First-principles data

Within HSE12, Pb₂SeTe [Fd3̄m] is found to have a calculated band gap of 1.16 eV. Experiment gives PbSe0.5Te0.5 (alloy, Fm-3m) a band gap of 0.3 eV (300 K, optical gap). Within PBEsol, Fe₇InCN [F4̄3m] is found to have a mean density of states in a window of roughly ±0.4 eV centred on EF of 1.124 states/eV per atom, a spin polarization around the Fermi energy of -27.28 % and a largest atomic spin magnetic moment of 3.089 Bohr magnetons. AgZn₅ [Cmmm] was studied in PBEsol+D3(BJ) (remark: doubtful: it includes the strain energy of another functional's geometry), where its E − E(P6̄2m) equals 47.03 meV atom⁻¹. Within r2SCAN, MnCoPd₂Cu₈ [I4mm] (at the lattice parameters of MnCoPd₂Ni₈) is found to have a mean density of states in a window of roughly ±0.4 eV centred on EF of 0.400 states/eV per atom, a spin polarization around the Fermi energy of -25.33 % and a largest atomic spin magnetic moment of 3.767 Bohr magnetons. Zr₂I₄BrCl [Pm] (at a pressure of 3 GPa) was studied in r2SCAN+D3(BJ), where its cell volume per atom equals 31.4 A^3/atom. GaAlPAs [Pmm2] (at 1.5 GPa) was studied in EV93, where its calculated minimum direct energy gap equals 1.898 eV. Mo4Ir3Ni3 [P3m1] was studied in optPBE-vdW, where its net magnetization equals 0.05 μB/atom. Sc₃CuAu [P2/m] was studied in PBEsol, where its softest optical mode frequency at q = 0 (negative if unstable) equals 40.49 cm-1.